First-principles data

formula  space group  system  theory  remark  calculated VBM–CBM gap [eV]  experiment
V4ZnInN2  No. 187  -  GGA-PBEsol  -  0.00  -
hexagonal antiperovskite Ba3NSb  -  -  HSE  -  1.50  -
KBiO2  No. 15  -  HSE  -  2.66  -
SrPtAuZn  No. 160  -  HSE  -  0.00  -
WC  Fm-3m  -  LDA  -  0.00  band gap = 0 eV (cubic, a metal, no gap)
Au2Al2Se3Te  No. 5  at 2 GPa  GGA-PBEsol  doubtful: it relaxed to a cell whose proportions differ from the given one's by over 8%  1.01  -
MnCN2  No. 187  on the lattice of FeCN2  LDA  -  0.00  unstrained MnCN2 (R-3m): band gap = 3.4 eV (powder, 295 K, N K-edge X-ray emission and absorption)
InB3N4  No. 8  -1% biaxial strain in the (001) plane  GW (G₀W₀@r2SCAN)  -  1.52  -